1. ZrMn2 Laves phase: MACE-MPA-0 (machine-learned potential) cell volume per atom 14.5 Å³/atom
2. SbGaPAs (P3m1): PET-OMat-S (machine-learned potential) c11 93.01 GPa, c12 29.18 GPa, c13 4.85 GPa, c33 17.10 GPa, c44 -5.03 GPa
3. In3AlN2Sb2 (Cmm2), pressurized to 3 GPa: rev-vdW-DF2 cell volume per atom 22.0 Å³/atom
4. Pb5STe4 (I4/mmm), at 1.5 GPa: PBE me* 0.18 m0
5. 4H-SiC (P63mc), started as P63mc (form 2): r²SCAN (remark: doubtful: it includes the strain energy of another functional's geometry) ΔE relative to R3m 0.21 meV atom⁻¹
6. GeCSi4N8 (R3m): GFN1-xTB (tight binding) average DOS within approximately ±0.4 eV of the Fermi level 0.212 states/eV per atom
7. praseodymium zinc carbide Pr3ZnC (Pm-3m), in the Pr3CdC lattice: PBE+D4+U average DOS within approximately ±0.2 eV of the Fermi level 0.953 states/eV per atom, DOS spin polarization near EF 0.92 %, largest local spin magnetic moment μ_spin 1.991 μB
8. Y3CH5 (P-62m): r²SCAN calculated density 4.057 g/cm^3, average nearest-neighbour interatomic distance 2.234 Å, unit-cell parameter a 6.305 Å, cell length c 3.374 Å, average distance from the H site to its first coordination shell 2.343 Å
9. cadmium zinc hafnium oxide CdZnHf2O6 (R3): PBEsol (remark: without LO-TO splitting) highest-frequency Γ mode without LO–TO splitting 662 cm^-1
10. Ge2Si (I4/mmm): GFN1-xTB (tight binding) cell volume per atom 21.1 Å³/atom
11. lanthanum platinum silicide LaPt2Si2 (P4/nmm): optB88-vdW+U average DOS within approximately ±0.2 eV of the Fermi level 0.519 states/eV per atom
12. LiAg2Cl6 (P321): r²SCAN average DOS within approximately ±0.2 eV of the Fermi level 0.523 states/eV per atom
13. Ag (Fm-3m): PBEsol unit-cell parameter a 4.055 Å, calculated density 10.75 g/cm^3, average nearest-neighbour interatomic distance 2.867 Å; vs measured: a = 4.08 Å, density 10.5 g/cm³ (cubic close-packed)
14. rutile TiO2 (P42/mnm), +1.5% biaxial strain in the (110) plane: PBEsol strain-induced change in total energy 8.511 meV atom⁻¹, avg. in-plane stress (+ = tension) 8.497 GPa
15. B2 NiAl (Pm-3m): PBE c44 117.6 GPa, direction-averaged ωp 7.127 eV, bulk resistivity × MFP, directional mean 7.389 10⁻¹⁶ Ω m², VRH Poisson's ratio 0.304, aggregate compressional wave velocity VP 6.599 km s⁻¹, polycrystalline shear wave velocity 3.503 km s⁻¹; vs measured: C44 112.1 GPa (single crystal), Poisson's ratio 0.31 (CsCl type (B2))
16. CsPbBr2Cl (P4/mmm), +2% equibiaxial strain in (110): PET-MAD-S 1.6 (machine-learned potential) strain-induced change in total energy 3.099 meV atom⁻¹, avg. in-plane stress (+ = tension) 0.600 GPa
17. Ta2HfSi6 (C222): MACE-MPA-0 (machine-learned potential) (remark: without LO-TO splitting) highest-frequency Γ mode without LO–TO splitting 371 cm^-1
18. ordered Al0.75In0.25 (I4/mmm), -1% equibiaxial strain in (001): PBEsol average DOS within approximately ±0.2 eV of the Fermi level 0.445 states/eV per atom, average band velocity magnitude at EF 14.26 10⁵ m/s
19. magnesium zinc oxide MgZn2O3 (Cmc2_1), -0.8% strain applied along the [010] axis: PBE strain-induced change in total energy 0.331 meV atom⁻¹, stress along the uniaxial loading direction (positive for tension) -0.956 GPa
20. VPtS4 (P2/m): rSCAN net spin moment 0.19 Bohr magnetons per atom
21. Al2S3 (R-3c), +3% biaxial strain in the (0001) plane: GLLB-SC calculated energy gap 4.36 eV; vs measured: unstrained Al2S3 (wurtzite): band gap 4.1 eV (298 K)
22. indium silver oxide InAgO (Pma2): optB88-vdW cell volume per atom 19.8 Å³/atom
23. Ru-Cu-Al compound RuCuAl2 (Cmme), +1.2% strain applied along the [100] axis: vdW-DF-C09 average DOS within approximately ±0.2 eV of the Fermi level 0.501 states/eV per atom, strain-induced change in total energy 1.998 meV atom⁻¹, stress along the uniaxial loading direction (positive for tension) 3.534 GPa
24. chromium molybdenum nitride CrMoN2 (P3m1): PET-OMat-S (machine-learned potential) formation energy per atom -0.51 eV atom⁻¹
25. HfSiC2 (P6_3mc): vdW-DF-cx me* 0.34 m0
26. ZnGeN2 (P3m1), +1.6% strain applied along the [11-20] axis: LDA cell volume per atom 11.4 Å³/atom; vs measured: unstrained ZnGeN2 (Pna21): volume 11.40 Å³/atom (diffraction)
27. W2MoO9 (Cmmm), +2.25% shear strain between [100] and [010]: PW91 calculated energy gap 0.16 eV
28. AlBN2 (P3m1), +2% (0001) biaxial strain, out-of-plane dimension fixed: PBE calculated Eg (direct) 4.708 eV
29. Hf2ZrSe4Te2 (C2/m): PBE+D3(BJ) average DOS within approximately ±0.2 eV of the Fermi level 0.175 states/eV per atom
30. double perovskite Ba2CaMoO6, +1.5% equibiaxial strain in (001): PBE (remark: without LO-TO splitting) highest-frequency Γ mode without LO–TO splitting 762 cm^-1; vs measured: unstrained Ba2CaMoO6 (Fm-3m): highest zone-centre phonon 802 cm⁻¹ (powder, Raman)
31. W-Cu compound WCu5 (P6_322), pressurized to 6 GPa: PBE cell volume per atom 12.4 Å³/atom
32. Li2BaTa2O7 (I4/mmm): PBEsol me* 0.42 m0